Calculated properties

Crystal  Space group  System  Theory  Result  expt.
rhombohedral NaYS₂  R-3m, No. 166  -  r²SCAN  volume 22.7 Å³ per atom  volume = 22.49 Å³/atom (302 K, diffraction)
Os2SnSi3  C2221  -  r²SCAN  bulk modulus 180 GPa  -
Zr2PdC  Cmcm  interstitial He  PBEsol  binding energy of one added He atom -1.67 eV; volume that one added He atom takes up 5.8 Å³; change of the cell's net moment with one He atom added 0.00 μB  -
triclinic Li₄Mg₂GeSi₃Te₄S₈  P1, No. 1  -  the study of doping limits (r2SCAN, against HSE06's band edges)  n-type doping limit below the conduction-band bottom 0.89 eV; p-type doping limit above the valence-band top 0.77 eV; lower doping limit 0.77 eV  -
Na4YSb3Te8  P4332  -  r²SCAN  bulk modulus 33 GPa  -
VNi3  Cmcm  -  r²SCAN  density 8.68 g/cm³; energy above competing phases 10 meV/atom; cohesive energy 4.87 eV/atom; states at Fermi level 0.71 per eV per atom  -
Si20S39  P1  -  DD-RSH-CAM  calculated excess of the least direct gap over the band gap by DD-RSH-CAM 0.12 eV  -
monoclinic HfTe₄  P2₁/m, No. 11  -  r2SCAN+rVV10  net magnetic moment 0.00 μB per atom  -
monoclinic CrVO₅(103) surface  P2₁/m, No. 11  -  r2SCAN+U+rVV10  surface energy 0.53 J/m²  -
BiI3  Cmcm  -  HSE06  calculated least direct gap 2.79 eV; calculated band gap with spin-orbit coupling 1.57 eV  BiI3 (R-3): smallest direct gap = 1.96 eV (single crystal, spectroscopic ellipsometry), band gap = 1.69 eV (optical absorption)
NbCoP  Pnma  (210) surface  RPBE  adsorption energy of O by RPBE -0.68 eV; adsorption energy of C by RPBE 2.27 eV; adsorption energy of C less that of O by RPBE 2.95 eV  -
monoclinic LiMo₃B₈  C2/m, No. 12  -  r²SCAN  shear modulus 188 GPa; Young's modulus 458 GPa  -
triclinic W₂MoTe₄  P-1, No. 2  -  r2SCAN+rVV10  formation energy -0.14 eV per atom  -
rhombohedral RhZnSb  R-3m, No. 166  -  r2SCAN+rVV10  net magnetic moment 0.00 μB per atom  -
orthorhombic NaAlThO₄  Pnma, No. 62  -  HSE06  calculated band gap 5.23 eV  -
orthorhombic Nb₅Cu₄Pb₅  Cmmm, No. 65  -  r2SCAN+U  net magnetic moment 0.00 μB per atom  -